{"compound": "CaCdZnS₃", "space_group": "P3m1", "system": "+2% biaxial strain parallel to (0001), zero out-of-plane strain", "method": "DFT (r2SCAN)", "theoretical band gap [eV]": 1.85}
{"compound": "ordered In₀.₅Ga₀.₅S", "space_group": "P-6m2", "system": "(0001) in-plane biaxial strain of +0.75%", "method": "DFT (LDA)", "energy relative to the unstrained structure [meV/atom]": 0.872, "average in-plane stress (tensile positive) [GPa]": 0.842}
{"compound": "HfTiCSi", "space_group": "Pmn2₁", "system": "(001) in-plane biaxial strain of -2.4%", "method": "DFT-PBEsol", "DOS within ~0.2 eV of EF [states/eV per atom]": 0.318, "energy relative to the unstrained structure [meV/atom]": 20.66, "average in-plane stress (tensile positive) [GPa]": -10.77}
{"compound": "NbIrAl₂", "space_group": "I-4m2", "method": "MACE-MPA-0 (machine-learned potential)", "frequency of the lowest Γ-point optical mode (negative values denote imaginary frequencies) [cm^-1]": 103.6}
{"compound": "PtAg₃", "space_group": "Cmmm", "method": "PET-MAD-S 1.6 (machine-learned potential)", "heat of formation [eV per atom]": -0.02}
{"compound": "In₅AlN₆", "space_group": "R3", "method": "DFT (LDA)", "remark": "doubtful: the gap is so narrow that the bands may be inverted", "conduction-band effective mass [mₑ]": 0.04}
{"compound": "AlCl3", "space_group": "C2/m", "system": "-2.4% biaxial strain in the (001) plane", "method": "DFT (LDA)", "hole effective mass (harmonic mean over directions) [mₑ]": 1.476}
{"compound": "zinc-blende InAs", "space_group": "F-43m", "system": "-2.4% biaxial strain in the (001) plane, other dimensions held", "method": "DFT-PBEsol", "frequency of the lowest Γ-point optical mode (negative values denote imaginary frequencies) [cm^-1]": 225.1}
{"compound": "ceria (CeO2)", "space_group": "Fm-3m", "system": "-1% uniaxial strain along [110]", "experiment": "unstrained CeO2 (cubic fluorite, Fm-3m): smallest direct gap 3.27 eV (powder, UV-vis absorption)", "method": "hybrid DFT (HSE06)", "theoretical minimum direct band gap [eV]": 3.571}
{"compound": "ilmenite-type MnGeO₃", "system": "+2.4% biaxial strain parallel to (0001), zero out-of-plane strain", "method": "DFT-PBEsol", "theoretical minimum direct band gap [eV]": 0.896}
{"compound": "HfSiC2", "space_group": "P63mc", "method": "DFT-PBEsol", "theoretical band gap [eV]": 1.01}
{"compound": "Fe₆TeSe₅", "space_group": "R3", "system": "at a pressure of 4 GPa", "method": "DFT (r2SCAN)", "net magnetic moment μ [μB/atom]": 0.00}
{"compound": "InS", "space_group": "Fm-3m", "experiment": "InS (β, orthorhombic, Pnnm): band gap 2.07 eV (indirect)", "method": "r2SCAN+D3(BJ)-ATM+SOC", "theoretical band gap [eV]": 0.00}
{"compound": "Al4P3As", "space_group": "Amm2", "method": "DFT-PBE", "frequency of the lowest Γ-point optical mode (negative values denote imaginary frequencies) [cm^-1]": 86.91}
{"compound": "Li₃Ag₃PAs", "space_group": "P3m1", "system": "+1% strain applied along the [0001] axis", "method": "RPBE", "theoretical band gap [eV]": 0.00}
{"compound": "Pt₃Pd₅", "space_group": "Cmm2", "system": "(001) in-plane biaxial strain of -1%", "method": "DFT-PBEsol", "DOS within ~0.2 eV of EF [states/eV per atom]": 1.905, "energy relative to the unstrained structure [meV/atom]": 2.487, "average in-plane stress (tensile positive) [GPa]": -2.878}